Calculated properties

monoclinic NaH3Se2O6 (sodium trihydrogen selenite) in P21/c, No. 14, on the r2SCAN structure | TASK | calculated band gap 5.44 eV [experimental value: optical gap = 4.9 eV (single crystal, 298 K, approximate value, optical absorption edge)]
monoclinic Ti3O5(OH)2 (trititanic acid) in C2/m, No. 12 | B3LYP | calculated band gap 5.07 eV [experimental value: Ti3O5(OH)2 (layered trititanate, C2/m): band gap = 3.65 eV (nanostructure, UV-vis diffuse reflectance)]
tetragonal ErPO4 (erbium orthophosphate) in I41/amd, No. 141 | MS2 (remark: 4f levels left out) | calculated band gap 6.64 eV
enargite-type copper(I) tetrathiophosphate | OFR2 | calculated band gap 1.12 eV
rock-salt EuSe in Fm-3m | HSEsol | calculated band gap 0.61 eV [experimental value: optical gap = 1.78 eV (rock-salt, 300 K)]
monoclinic ZrSe3 (zirconium triselenide) in P21/m, No. 11 | HSE06 | calculated band gap 1.33 eV [experimental value: optical gap = 1.2 eV (ZrSe3 type, optical absorption)]
rhombohedral NaBO2 (sodium metaborate) in R-3c, No. 167 | HSE06 | calculated band gap 5.90 eV
double perovskite Ba2EuSbO6 | HSEsol | calculated band gap 3.75 eV
CsSbSe2 in P21/c | HSE06 | calculated band gap 1.99 eV
orthorhombic CrC6O6 (chromium carbonyl) in Pnma, No. 62 | HSE06+D3 (remark: D3 may have made this false) | calculated band gap 4.81 eV
CaTe2O5 in P21/c | HSE06+D3 | calculated band gap 4.63 eV
hexagonal Hg3AsS4Cl in P63mc, No. 186, on the r2SCAN structure | HISS | calculated band gap 2.73 eV [experimental value: band gap = 2.41 eV (optical absorption)]
alpha-dysprosium sesquisulfide, on the r2SCAN structure | r²SCANh (remark: 4f levels left out) | calculated band gap 1.56 eV [experimental value: band gap = 1.77 eV (orthorhombic)]
layered LiCoO2 in R-3m, on the r2SCAN+U structure | B3LYP | calculated band gap 4.37 eV
tetragonal SrMg3SiN4 in I41/a, No. 88, on the r2SCAN structure | r²SCAN0 | calculated band gap 4.84 eV [experimental value: band gap = 3.9 eV (approximate)]
cubic BaB6 (barium boride) in Pm-3m, No. 221 | r²SCAN+rVV10 | calculated band gap 0.00 eV
monoclinic Rb5Li6B11O22 in C2, No. 5 | optB86b-vdW | calculated band gap 4.42 eV
monoclinic Rb3Nb2AsSe11 in Cc, No. 9, on the r2SCAN+rVV10 structure | G0W0 from HSE06 | calculated band gap 2.58 eV
monoclinic NaSb in P21/c, No. 14 | vdW-DF2 | calculated band gap 0.31 eV [experimental value: band gap = 0.8 eV (monoclinic, approximate)]
hydrophilite (calcium dichloride) | HSEsol | calculated band gap 6.93 eV [experimental value: band gap = 10.5 eV (single crystal, XPS and quantum yield)]
rhombohedral potassium iodate | HSEsol | calculated band gap 3.66 eV [experimental value: KIO3 (P1): optical gap = 4.02 eV (single crystal, 298 K, optical absorption edge)]
zinc-blende mercuric selenide in F-43m, No. 216 | HSE06 | calculated band gap 0.00 eV [experimental value: band gap = 0.0 eV (zero-gap material)]
monoclinic Tl2Te (dithallium telluride) in C2/c, No. 15 | B3LYP (remark: it relaxed far from the starting structure) | calculated band gap 1.73 eV
monticellite (calcium magnesium orthosilicate) | HSEsol | calculated band gap 6.52 eV